Simulation summary

ordered W0.5Mo0.5Se2 (Cm, no. 8), at 6 GPa; PET-OMAD-S+D3(BJ) (machine-learned potential); lowest optical phonon at the zone centre (negative if imaginary) 107.9 cm⁻¹
ceria (CeO2) (Fm-3m, no. 225); LDA+U; lowest optical phonon at the zone centre (negative if imaginary) 308.9 cm⁻¹; mean electronic relative permittivity 6.583; long-wavelength refractive index (mean over directions) 2.566; birefringence (extraordinary less ordinary index) 0.000 [observed: electronic permittivity = 5.31 (single crystal, transmissivity and reflectivity), refractive index = 2.18 (at 550 nm)]